First-principles data

ZrIr7 (Fm-3m) by r2SCAN -> theoretical bandgap energy 0.00 eV
Na2InGaSe4 (I-4) by AM05 -> hole effective mass (harmonic mean over directions) 0.535 m_0
Ag1 Sb1 Sn1 (P3m1), (0001)-plane biaxial strain: +1% by HSE12s -> DOS within ~0.2 eV of EF 0.371 states/eV per atom, mean Fermi velocity ⟨vF⟩ 8.841 10⁵ m/s
CdBH5 (C2/c) by B3PW91 -> theoretical bandgap energy 3.87 eV
Co1 Cu2 Ni2 Rh1 (Cm) by r2SCAN -> DOS within ~0.2 eV of EF 0.837 states/eV per atom, spin polarization around the Fermi energy -57.19 %, max. atomic spin moment ms 2.050 μB
Al1 Ga4 La2 Li3 (P-4m2) by HSE06 -> DOS within ~0.2 eV of EF 0.413 states/eV per atom
Co1 Ge1 Ir1 Mo1 (F-43m) by rev-vdW-DF2 -> cell volume per atom 13.5 Å³/atom
Ga2 N4 Sc1 Y1 (R3m) by MGGAC -> theoretical bandgap energy 1.27 eV
As5 Ga1 In5 N1 (Cm), at a pressure of 4 GPa by PBEsol -> cell volume per atom 23.4 Å³/atom
Mg2 Sn1 Y3 (P-3m1), (0001)-plane biaxial strain: +2.4% by MGGAC -> DOS within ~0.2 eV of EF 0.497 states/eV per atom
LuPo (P63/mmc) by r2SCAN+rVV10 (remark: doubtful: it includes the strain energy of another functional's geometry) -> formation energy -0.84 eV/atom
Ge1 Hf2 S8 Zr1 (Cmmm) by PBEsol -> cell volume per atom 21.6 Å³/atom
Au4 Zr1 (I4/m) by HSE06 -> DOS within ~0.2 eV of EF 0.263 states/eV per atom
ordered Zn0.375Cd0.625Se0.5Te0.5 (Cm) by r2SCAN -> lowest photon energy hν with α ≥ 10 μm⁻¹ 2.722 eV, reflectance at 589 nm 24.03 %, real refractive index (589 nm) 2.913, k (589 nm) 0.158, real refractive index (193 nm) 1.768, k (193 nm) 2.075
Pb3 S4 Se2 Sn3 (P3m1), -3% uniaxial strain parallel to [11-20] by HSE06 (remark: doubtful: the cells may differ in a second way, such as a distortion that only some of them made, so their differences needn't come from the stated change) -> theoretical direct band gap 0.373 eV, E_strained − E_unstrained 2.749 meV atom⁻¹
C10 Hg1 Mn2 O10 (P-1), at a pressure of 1.5 GPa by r2SCAN+rVV10 -> hole effective mass (harmonic mean over directions) 3.187 m_0
ordered Mg0.25Hg0.75S0.25Te0.75 (Pmm2) by HSEsol -> theoretical direct band gap 0.422 eV
C5H13Cl3N2Mn (P21) by rVV10 -> cell volume per atom 10.9 Å³/atom
B2 La2 N2 Ni1 Rh1 (P-4m2) by HSE12 -> elastic constant C33 312.0 GPa, elastic constant C44 75.68 GPa, Poisson's ratio (Hill) 0.288, vL (polycrystal) 6.115 km s⁻¹, vt (polycrystal) 3.335 km s⁻¹, Debye temperature derived from elastic moduli 467.5 K
Cs2YScS4 (P-3m1) by r2SCAN -> theoretical bandgap energy 2.30 eV
ordered Ba0.2Sr0.8O (C2/m) by r2SCAN (remark: doubtful) -> average electron effective mass 0.52 m_0
Fe2 Ni1 (P-3m1) by LDA -> DOS within ~0.2 eV of EF 1.416 states/eV per atom, mean Fermi velocity ⟨vF⟩ 2.433 10⁵ m/s, spin polarization around the Fermi energy -47.97 %, max. atomic spin moment ms 2.378 μB
VS (vanadium(II) sulfide) (I4_1md) by r2SCAN -> cell volume per atom 13.2 Å³/atom; vs experiment: VS (P63/mmc): volume = 14.21 Å³/atom (diffraction)
O8 P2 Zn3 (P-1), -1.5% uniaxial strain parallel to [010] by HSE06 -> a-axis length 4.973 angstrom, b-axis length 5.104 angstrom, lattice parameter c 6.594 angstrom, volumetric mass density 4.333 g/cc, average nearest-neighbour interatomic distance 1.631 angstrom, shortest P–neighbor distance in the first coordination shell 1.520 angstrom; vs experiment: unstrained O8 P2 Zn3 (monoclinic): density = 4 g/cm³ (288 K)
Ag2 F14 Hf2 Zn1 (C2/m) by MACE-MPA-0 (machine-learned potential) -> cell volume per atom 15.0 Å³/atom
C2 Cd2 Hf1 V3 (P3m1) by PBEsol+DMFT -> largest long-lived d-shell local moment in the paramagnetic state 0.301 μB, largest instantaneous d-shell magnetic moment 1.841 μB, quasiparticle mass renormalisation 1.225
Al4 As3 In1 N2 (I-4m2) by HSE06 -> DOS within ~0.2 eV of EF 0.074 states/eV per atom
O3 Pb1 Pt1 (Cmcm) by r2SCAN0 -> theoretical bandgap energy 2.35 eV
Ag4 Sb1 (C2/m) by r2SCAN+SOC -> formation energy 0.06 eV/atom
Cu2 S2 Se2 Si1 Zn1 (Fmm2), at a pressure of 8 GPa by r2SCAN -> cell volume per atom 17.9 Å³/atom
ordered CdHf0.5Ti0.5O3 (R3), under uniaxial strain of +3% in the [0001] direction, other dimensions fixed by DSH -> theoretical bandgap energy 5.16 eV
SnP (tin monophosphide) (P-3m1) by rev-vdW-DF2 -> elastic constant C44 26.32 GPa, Poisson's ratio (Hill) 0.240